{"compound": "Na3TaS4", "space_group": "I-42m", "method": "PBEsol", "formation energy per atom [eV/atom]": -1.1}
{"compound": "NbMo5PtCu", "space_group": "Pmm2, #25", "method": "PBEsol", "K0 [GPa]": 258}
{"compound": "NbCo2Pt", "space_group": "Fm-3m, #225", "method": "HSE03", "remark": "doubtful: the cell is unstable against strain in DFT", "G_VRH [GPa]": 82.46, "Young's modulus E in the Hill approximation [GPa]": 218.4, "C11 [GPa]": 246.2, "C12 [GPa]": 187.3, "C44 [GPa]": 159.1, "νH": 0.324}
{"compound": "β1-Cu3Al", "system": "+2% biaxial strain in the (111) plane, other dimensions held", "method": "HSE06", "lowest zone-center optical phonon frequency (negative if imaginary) [cm⁻¹]": 134.7}
{"compound": "TiMo3Si2C6", "space_group": "P3m1", "system": "-0.75% uniaxial strain along [0001]", "method": "r2SCAN", "electronic density of states near the Fermi level (within about 0.4 eV) [states/eV per atom]": 0.419, "elastic strain energy [meV per atom]": 0.656, "σ_uniaxial (tensile > 0) [GPa]": -2.450}
{"compound": "Ag3NO3S", "space_group": "R3c, #161", "measured": "Ag3NO3S (P213): volume 15.58 Å³/atom (diffraction)", "method": "MACE-MPA-0 (machine-learned potential)", "mean atomic volume [Å^3/atom]": 15}
{"compound": "Sr2AuAs", "space_group": "Fm-3m, #225", "method": "PBEsol", "lowest zone-center optical phonon frequency (negative if imaginary) [cm⁻¹]": 62.55}
{"compound": "Pt2SeS", "space_group": "Fmmm, #69", "method": "optB88-vdW", "formation energy per atom [eV/atom]": -0.3}